- LiAuF6 in R-3: DFT-HSE06 theoretical smallest direct gap 4.30 eV
- Ge2 Sb2 Se1 Te4 in P3m1: DFT-HSE06 theoretical E_gap 0.59 eV; vs experiment: Ge2 Sb2 Se1 Te4 (alloy, R-3m): band gap 0.59 eV (film, FTIR reflectance and ellipsometry)
- Al1 Be1 Nb2 V4 in P4/mmm: DFT-r2SCAN formation enthalpy -0.13 eV per atom
- Ru1 Si1 V6 in Pm3̄: DFT-r2SCAN crystallographic density Dx 6.91 g/cm3, crystal binding energy relative to isolated atoms 5.27 eV per atom, density of states at the Fermi level 0.76 per eV per atom